Computed values

Crystal & Symmetry & System & Theory & Remark & Result & experiment \\
\hline
rhombohedral Hg6CdSe5Te2 & R3m & - & PBEsol & - & bulk modulus 48 GPa & - \\
hexagonal Co3ZnGe2 & P6/mmm & - & PBEsol & - & D(E) averaged from about 0.2 eV below to about 0.2 eV above EF 0.864 states/eV per atom; spin polarization around the Fermi energy -51.09 %; shear modulus (VRH average) 81.15 GPa; E_VRH 209.7 GPa; single-crystal elastic constant C11 261.8 GPa; single-crystal elastic constant C12 129.2 GPa & - \\
wurtzite zinc(II) oxide & - & (10-10) in-plane biaxial strain of +2.4%, no out-of-plane cell relaxation & HSE06 & - & minimum optical phonon frequency ω_min at the Γ point (imaginary modes negative) 102.0 cm^-1 & - \\
monoclinic FeCaBa & P2_1/m & - & r²SCAN & - & mean bond length between the Fe site and its 2 nearest neighbours 2.456 Å & - \\
cubic AlInLa2 & Fm-3m & - & SevenNet-0 (machine-learned potential) & without LO-TO splitting & highest phonon wavenumber at q = 0 (without LO–TO splitting) 123 cm^-1 & - \\
orthorhombic Ni2LaSi & Pmmn & - & PBEsol & - & minimum optical phonon frequency ω_min at the Γ point (imaginary modes negative) 69.11 cm^-1 & - \\
monoclinic GaIn5AsPSb4 & Cm & - & vdW-DF3-opt1 & - & volume per atom 31.1 Å³/atom & - \\
rhombohedral Mo2SSeTe2 & R3m & (0001) in-plane biaxial strain of +2.4%, no out-of-plane cell relaxation & r2SCAN+rVV10 & - & elastic strain energy 15.54 meV/atom; mean in-plane stress σ∥ (positive = tensile) 4.470 GPa & - \\
cubic AuFe4Zr & F-43m & -1% biaxial strain parallel to (001) & HISS & - & calculated band-gap energy 0.00 eV & - \\
trigonal NbMoZrN3 & P3m1 & - & MACE-MPA-0 (machine-learned potential) & - & shear modulus (VRH average) 65.76 GPa; E_VRH 180.9 GPa; single-crystal elastic constant C11 341.0 GPa; single-crystal elastic constant C12 212.2 GPa; single-crystal elastic constant C13 197.2 GPa; single-crystal elastic constant C33 298.2 GPa & - \\
tetragonal CuPt2Zr & I4/mmm & - & SevenNet-0 (machine-learned potential) & - & bulk modulus 202 GPa & - \\
rhombohedral Sn5S2Se3 & R-3m & - & HSE06 & - & volume per atom 26.1 Å³/atom & - \\
monoclinic PdPtSe4 & P2_1/c & - & r2SCAN+rVV10 & - & length of lattice vector a 5.734 Å; unit-cell edge length b 5.875 Å; cell parameter along the c axis 8.000 Å; crystal density 7.609 g cm⁻³; avg. NN distance rNN 2.414 Å; β (conventional cell) 90.77 degrees & - \\
orthorhombic zinc silicon nitride & Pna2_1 & +0.5% biaxial strain parallel to (001) & r²SCAN & - & elastic strain energy 0.766 meV/atom; mean in-plane stress σ∥ (positive = tensile) 2.365 GPa & - \\
CaPbF6 & Fm-3m & at 2 GPa & PBEsol & - & calculated lowest direct bandgap 3.883 eV & - \\
trigonal NbHf2Se2Te4 & P3m1 & +0.5% strain applied along the [11-20] axis & LDA & - & volume per atom 25.4 Å³/atom & - \\
rhombohedral NiPd2Ge4 & R-3m & - & HSE12s+SOC & - & D(E) averaged from about 0.2 eV below to about 0.2 eV above EF 0.293 states/eV per atom & - \\
chalcopyrite-type ZGP & - & strained +3.38% in shear between [100] and [001] & HISS+SOC & - & calculated lowest direct bandgap 2.202 eV & unstrained ZnGeP2 (chalcopyrite, I-42d): smallest direct gap = 2.37 eV (298 K) \\
monoclinic copper zinc silicon sulfide (Cu2ZnSiS4) & Pc & -1% strain applied along the [100] axis & r²SCAN & - & length of lattice vector a 6.051 Å; unit-cell edge length b 6.385 Å; cell parameter along the c axis 9.549 Å; crystal density 4.057 g cm⁻³; avg. NN distance rNN 2.197 Å; smallest first-neighbour distance of zinc 2.314 Å & Cu2ZnSiS4 (Pc): a = 6.134 Å (synchrotron powder X-ray diffraction, on the paper's own axes); unstrained Cu2ZnSiS4 (orthorhombic, Pmn21): density = 3.964 g/cm³ (calculated from X-ray cell) \\
trigonal Ca2SrBaO2Te2 & P3m1 & +3.6% biaxial strain parallel to (0001) & r²SCAN & - & minimum optical phonon frequency ω_min at the Γ point (imaginary modes negative) 43.92 cm^-1; mean clamped-ion dielectric constant 4.163; orientationally averaged refractive index in the long-wavelength limit 2.040; linear birefringence (e-ray index minus o-ray index) -0.016 & - \\
ScAu4Sn & P6/mmm & - & HSE06 & - & volume per atom 19.5 Å³/atom & - \\
tetragonal MgCaCs2As2 & P-4m2 & - & vdW-DF3-opt1 & - & minimum optical phonon frequency ω_min at the Γ point (imaginary modes negative) 54.14 cm^-1 & - \\
Sc2Zr2CoNiZn2 & I4mm & - & LDA & doubtful: the average over energy may be far from the value at the Fermi level itself, and can even change the other way & D(E) averaged from about 0.2 eV below to about 0.2 eV above EF 0.845 states/eV per atom & - \\
monoclinic Al2Sc2InYN6 & Cm & strained +4.5% in shear between [001] and [010] & r²SCAN & - & minimum optical phonon frequency ω_min at the Γ point (imaginary modes negative) 132.2 cm^-1; mean clamped-ion dielectric constant 7.564; orientationally averaged refractive index in the long-wavelength limit 2.750 & - \\
orthorhombic NiCoAu2Ca2P4 & C222 & - & r²SCAN & - & D(E) averaged from about 0.2 eV below to about 0.2 eV above EF 0.293 states/eV per atom; spin polarization around the Fermi energy -25.39 % & - \\
tetragonal Mg2SSe & P-4m2 & - & PBEsol on HSE06 bands+SOC & doubtful & electron mobility averaged over all directions at 300 K 239.0 cm²/(V s); μn (⊥ c, T = 300 K) 236.8 cm²/(V s); μn (∥ c, T = 300 K) 243.6 cm²/(V s); longitudinal electron mobility (parallel to stress, 300 K) 243.6 cm²/(V s); electron mobility μe at 300 K averaged over directions normal to the stress axis 236.8 cm²/(V s); p-type carrier mobility at 300 K (orientational average) 14.50 cm²/(V s) & - \\
2Ha-tantalum diselenide & - & +1.6% strain applied along the [1-100] axis & rev-vdW-DF2 & - & minimum optical phonon frequency ω_min at the Γ point (imaginary modes negative) 14.47 cm^-1 & - \\
cubic titanium trialuminide & - & +0.5% strain applied along the [110] axis & vdW-DF3-opt1 & - & minimum optical phonon frequency ω_min at the Γ point (imaginary modes negative) 253.4 cm^-1 & - \\
trigonal HgAcO6I & P312 & +1% biaxial strain parallel to (10-10) & r2SCAN+rVV10 & - & volume per atom 15.6 Å³/atom & - \\
monoclinic Hg6SeSTe4 & C2 & - & HSE06 & doubtful: two programs disagree under PBEsol & mean interatomic distance between selenium and its 2 nearest neighbouring atoms 2.494 Å; mean interatomic distance between sulfur and its 2 nearest neighbouring atoms 2.377 Å & - \\
tetragonal zirconium monosulfide (ZrS) & P4/nmm & +0.8% biaxial strain parallel to (110) & TM & - & D(E) averaged from about 0.2 eV below to about 0.2 eV above EF 0.687 states/eV per atom; elastic strain energy 2.263 meV/atom; mean in-plane stress σ∥ (positive = tensile) 2.458 GPa & - \\
tetragonal GaIn3P4 & P-4m2 & - & PBEsol & without LO-TO splitting & highest phonon wavenumber at q = 0 (without LO–TO splitting) 342 cm^-1 & - \\